Computed values

| compound | symmetry | system | functional | remark | result | experiment |
|---|---|---|---|---|---|---|
| N11 Na3 V6 | P4bm, no. 100 | uniaxially strained by -1% along [100] | r2SCAN+D3(BJ) | - | volume 14 Å^3/atom | - |
| Ag3 Se2 | P-421m, no. 113 | cell parameters taken from Cu3Se2 | LAK | - | density of electronic states g(E) within roughly 0.2 eV on either side of the Fermi level 0.614 states/eV per atom | - |
| Cr2 Sb1 Te1 | P-6m2, no. 187 | +2.4% biaxial strain parallel to (0001) | DFT (LDA) | - | magnetic moment per atom 1.6 Bohr magnetons per atom | - |
| Cu2 In1 O4 Sc1 | P-3m1, no. 164 | cell parameters taken from Cu2InAlO4 | HSEsol | - | calculated band gap 2.1 eV | - |
| In1 N3 Sc1 Y1 | I4mm, no. 107 | +4.5% biaxial strain parallel to (110) | DFT-PBE | - | unit cell dimension a 3.372 angstrom; c 14.81 angstrom; density 5.752 g/cm³; average distance from each atom to its closest neighbor 2.247 angstrom; shortest Sc nearest-neighbour distance 2.167 angstrom; longest Sc–neighbour distance in the first coordination sphere 2.496 angstrom | - |
| Mo1 S2 Se2 W1 | Cm, no. 8 | uniaxially strained by +1.6% along [010] | GW (G0W0@PBE) | - | calculated band gap 1.2 eV | Mo1 S2 Se2 W1 (alloy, P63/mmc): optical gap = 1.74 eV (nanostructure, UV-Vis absorbance) |
| Bi2 Ge2 Te5 | Cm, no. 8 | - | PET-OMat-S (machine-learned potential) | - | volume 34 Å^3/atom | - |
| Au3Al | Pm-3m | - | PET-OMAD-S (machine-learned potential) | - | isotropic aggregate VP 3.176 km/s; aggregate shear-wave velocity VS 0.792 km/s; Debye temperature from elastic constants 105.8 K | - |
| Mn1 Ta1 Zn1 | Ama2, no. 40 | - | PET-OMat-S (machine-learned potential) | - | B0 170 GPa | - |
| Ga1 In1 Se1 Te1 | Fmmm, no. 69 | - | DFT-PBE | - | heat of formation -0.4 eV atom⁻¹ | - |
| ScPb2TaO6 | Amm2 | - | HSE03 | - | calculated direct band gap 3.763 eV | - |
| Ru2GeSi | P21 | - | DFT-PBE | - | volume 14 Å^3/atom | - |
| Li8 O6 Pb1 | R-3, no. 148 | +6.75% shear deformation between [1-100] and [0001] | PBE+D3 | - | direction-averaged hole mass mh (harmonic mean) 2.126 m_0 | - |
| Ba2 Nb1 O6 Sc1 | P4/mmm, no. 123 | cell parameters taken from ScPb2NbO6 | DFT-PBEsol | - | lowest ω_opt(Γ) (< 0 if imaginary) -125.0 cm⁻¹ | - |
| In8WSSe6 | P3m1 | at 1.5 GPa | DFT (r2SCAN) | - | density of electronic states g(E) within roughly 0.4 eV on either side of the Fermi level 0.234 states/eV per atom | - |
| Al6 As5 P1 | P3m1, no. 156 | - | DFT-PBE | - | direction-averaged hole mass mh (harmonic mean) 0.268 m_0 | - |
| TiCrC2 | R-3m | -1.2% uniaxial strain along [0001] | DFT-PBEsol | - | unit cell dimension a 2.938 angstrom; c 14.25 angstrom; density 5.792 g/cm³; average distance from each atom to its closest neighbor 2.053 angstrom; shortest Ti nearest-neighbour distance 2.108 angstrom; longest Ti–neighbour distance in the first coordination sphere 2.108 angstrom | - |
| cubic LaAlO3 | - | +1.5% biaxial strain parallel to (001) | BLYP+D4 | without LO-TO splitting | highest optical phonon frequency at Γ 685 cm⁻¹ | - |
| Hf1 O8 Ti2 Zr1 | Pm, no. 6 | -1% biaxial strain parallel to (001) | revPBE | - | calculated band gap 2.1 eV | - |
| ordered Al0.8In0.2N | Immm, no. 71 | - | DFT (LDA) | - | conduction-band effective mass 0.37 m_0 | - |
| ordered W0.5Mo0.5N | P-3m1, no. 164 | - | PET-MAD-S 1.6 (machine-learned potential) | doubtful: the cells may differ in a second way, such as a distortion that only some of them made, so their differences needn't come from the stated change | total-energy difference E − E(ordered Cm) 36.11 meV atom⁻¹ | - |
| Al1 B5 N6 | P31m, no. 157 | - | HSE06@PBE | - | calculated band gap 6.5 eV | - |
| GeSi3 | R3m | -2% biaxial strain in the (0001) plane | DFT (LDA) | - | calculated band gap 0.3 eV | - |
| As1 Fe1 S1 Y1 | P4/nmm, no. 129 | ferromagnetic (001) planes stacked antiferromagnetically | WC | - | calculated band gap 0.0 eV | - |